First-principles data

Compound & Space group & Theory & Cell volume per atom [Å^3/atom] & experimental value \\
\hline
Cr4VWS12 & Amm2 & r2SCAN meta-GGA & 18.3 & - \\
FeF3 & P41212, No. 92 & r²SCAN+U & 14.8 & FeF3 (R-3c): volume 12.98 Å³/atom (diffraction) \\
akimotoite (MgSiO3) & - & r2SCAN meta-GGA & 8.7 & volume 8.75 Å³/atom (diffraction) \\
FeBe3 & Pm-3m & r2SCAN meta-GGA & 8.5 & - \\